Calculated properties

Calculations on α-magnesium metal with PET-OMAD-S (machine-learned potential) (remark: without LO-TO splitting) yield a top zone-centre optical mode of 251 cm-1. In the lab, it shows a highest zone-centre phonon of 7.23 THz (hcp, 290 K, Γ3+ mode, from force-constant fit to measured phonon data).
With PET-OMAD-S (machine-learned potential), we obtain for the hafnium tantalum nitride HfTaN2 (space group P-6m2) (lattice fixed to that of HfMoN2) (remark: without LO-TO splitting) a top zone-centre optical mode of 676 cm-1.
Calculations on ScPd2Ga (space group Fm-3m) with PBEsol (remark: without LO-TO splitting) yield a top zone-centre optical mode of 238 cm-1.
Calculations on half-Heusler YNiSb (under an applied pressure of 3 GPa) with PBEsol (remark: without LO-TO splitting) yield a top zone-centre optical mode of 213 cm-1.
With PBEsol, we obtain for HfSiC2 (space group P3m1) (under an applied pressure of 6 GPa) (remark: without LO-TO splitting) a top zone-centre optical mode of 810 cm-1.
Calculations on TiP2 (space group P6/mmm) with PBEsol (remark: without LO-TO splitting) yield a top zone-centre optical mode of 248 cm-1.
Calculations on Si2GeSn (space group Pmm2) (biaxial ε_∥ = +1.5%, (001) plane) with PET-OMAD-S (machine-learned potential) (remark: without LO-TO splitting) yield a top zone-centre optical mode of 437 cm-1.
Calculations on hcp rhenium (biaxial ε_∥ = +1.2%, (0001) plane) with r2SCAN (remark: without LO-TO splitting) yield a top zone-centre optical mode of 107 cm-1.
With SevenNet-0+D3(BJ) (machine-learned potential), we obtain for rock salt NaCl (biaxial ε_∥ = -0.75%, (001) plane) (remark: without LO-TO splitting) a top zone-centre optical mode of 179 cm-1. In the lab, NaCl (Fm-3m) shows a highest zone-centre phonon of 164 cm⁻¹ (film, far-infrared transmission).
Calculations on ScInN2 (space group P3m1) with PBE (remark: without LO-TO splitting) yield a top zone-centre optical mode of 551 cm-1.
With AM05, we obtain for zinc blende carborundum (remark: without LO-TO splitting) a top zone-centre optical mode of 789 cm-1. In the lab, SiC (F-43m) shows a highest zone-centre phonon of 797.5 cm⁻¹ (3C (zinc blende), 292 K, FTIR reflectance).
Calculations on B2 LuZn (space group Pm-3m) with PBEsol (remark: without LO-TO splitting) yield a top zone-centre optical mode of 144 cm-1.
Calculations on TaP (space group I41md) with PET-OMAD-S (machine-learned potential) (remark: without LO-TO splitting) yield a top zone-centre optical mode of 395 cm-1. Experimentally, TaP (I41md) has a highest zone-centre phonon of 411 cm⁻¹ (single crystal, Raman at room temperature).
Calculations on rock salt potassium bromide (space group Fm-3m) with PBEsol (remark: without LO-TO splitting) yield a top zone-centre optical mode of 113 cm-1. When KBr (Fm-3m) is measured, the highest zone-centre phonon is 115 cm⁻¹ (film, far-infrared transmission).
Calculations on the Li-Mg compound LiMg (space group P-6m2) (lattice fixed to that of LiPt) with PET-OMAD-S (machine-learned potential) (remark: without LO-TO splitting) yield a top zone-centre optical mode of 554 cm-1.
With PET-OMAD-S (machine-learned potential), we obtain for GeSi2 (space group P3m1) (remark: without LO-TO splitting) a top zone-centre optical mode of 481 cm-1.